Calculated properties

Task: estimate the r2SCAN result for GaAlAsP (space group Cm) (+3% uniaxial strain along [100]).
Answer: volume per atom 21.9 A^3/atom

Task: estimate the PBE result for PbSnSTe (space group C2/m) (ε_[010] = -0.5%, uniaxial).
Answer: strain energy Es 0.124 meV per atom and σ (uniaxial, tension positive) -0.256 GPa

Task: estimate the rev-vdW-DF2 result for manganese(II) chloride (MnCl2) (space group C2/m).
Answer: volume per atom 22.1 A^3/atom

Task: estimate the PW91 result for Zn4SnSiO8 (space group C2/m) (cell parameters taken from Cd4SnSiO8).
Answer: average electron effective mass 0.18 m_0

Q: What does PBE give for MgCdZnS3 (space group P3m1) (+2.4% biaxial strain parallel to (0001))?
A: The unit-cell parameter a is 4.114 Å, the c lattice constant is 19.45 Å, the crystal density is 3.474 g cm⁻³, the average nearest-neighbor distance ⟨dNN⟩ is 2.444 Å, the minimum first-shell distance around Zn is 2.355 Å and the longest Zn bond length in the first coordination shell is 2.473 Å.

Q: What does PW91 give for B2 MgAg (space group Pm-3m)?
A: The bulk modulus is 67 GPa.
In the lab, it shows a bulk modulus of 65.5 GPa (beta', single crystal, 300 K, from single-crystal elastic constants).

Task: estimate the PBE result for HfSi3O8 (space group C2).
Answer: average electron effective mass 0.59 m_0

Q: What does rVV10 give for InB5N6 (space group P-6m2)?
A: The formation energy per atom is 0.44 eV/atom.

Q: What does MACE-MPA-0 (machine-learned potential) give for Mg8S4Se3Te (space group P3m1)?
A: The Voigt–Reuss–Hill shear modulus is 16.47 GPa, the VRH Young's modulus is 44.45 GPa, the c11 is 73.40 GPa, the c12 is 41.21 GPa, the c13 is 33.06 GPa and the c33 is 81.92 GPa.

Q: What does PBE give for a 2D sheet of HfNbS4 (uniaxially strained by +1.2% along a shortest lattice vector)?
A: The density of states N(E) averaged over approximately EF ± 0.2 eV is 0.379 states/eV per atom.

Q: What does MACE-MPA-0 (machine-learned potential) give for TaNb4N5 (space group C2/m)?
A: The volume per atom is 11.1 A^3/atom.

Q: What does LDA give for InGaN2 (space group P-4m2) (ε_[001] = +4.5%, uniaxial) (remark: without LO-TO splitting)?
A: The highest optical phonon frequency at Γ is 633 cm-1.

Q: What does PBEsol give for Ba2SrPbO (space group P4/mmm) (+3.6% biaxial strain in the (001) plane, other dimensions held) (remark: doubtful)?
A: The strain energy Es is 20.07 meV per atom.

Task: estimate the PBE result for SnOS (space group P213).
Answer: crystal density 5.657 g cm⁻³, unit-cell parameter a 5.807 Å and ⟨d⟩ from the Sn site to its 3 NNs 2.141 Å
In experiments on SnOS (phase not stated), the density is 5.31 g/cm³ (experimental, not X-ray).

Task: estimate the PBE+U result for Cs3MgFe2F9 (space group P63/mmc).
Answer: formation energy per atom -3.00 eV/atom

Task: estimate the PBEsol result for MgCd4O5 (space group P63mc) (shear strain of +2.4% between the [11-20] and [0001] directions).
Answer: strain energy Es 0.490 meV per atom and τ 0.425 GPa

Q: What does PBEsol+U give for CsAgF2 (space group R-3m)?
A: The average electron effective mass is 0.44 m_0.

Task: estimate the LAK result for zincblende SnGe.
Answer: density of states N(E) averaged over approximately EF ± 0.2 eV 0.009 states/eV per atom

Q: What does SevenNet-l3i5 (machine-learned potential) give for NiAuSn8 (space group C222) (+2.4% biaxial strain in the (100) plane)?
A: The strain energy Es is 3.950 meV per atom and the half-trace of the in-plane stress tensor (compression negative) is 1.036 GPa.

Q: What does PET-OMAD-S (machine-learned potential) give for YAlBN3 (space group P3m1)?
A: The formation energy per atom is -0.80 eV/atom.

Task: estimate the PBEsol result for YNbO4 (space group Cmmm) (at 5 GPa).
Answer: volume per atom 12.8 A^3/atom
In the lab, YNbO4 (C2/c) at ambient pressure shows a volume of 12.36 Å³/atom (diffraction).

Q: What does PBE give for a sheet of GaS (+1.5% biaxial strain in its plane)?
A: The calculated band gap is 2.21 eV.

Q: What does PET-OMAD-S (machine-learned potential) give for K3W4O12 (space group Im-3m)?
A: The Voigt–Reuss–Hill shear modulus is 127.2 GPa, the VRH Young's modulus is 319.4 GPa, the c11 is 491.3 GPa, the c12 is 80.36 GPa, the c44 is 91.36 GPa and the isotropic Poisson ratio (VRH) is 0.255.

Task: estimate the PBEsol result for magnesium tin nitride (MgSnN2) (space group P3m1) (at 5 GPa).
Answer: calculated band gap 0.00 eV
Experimentally, MgSnN2 (alloy, Fm-3m) at ambient pressure has a band gap of 2.3 eV.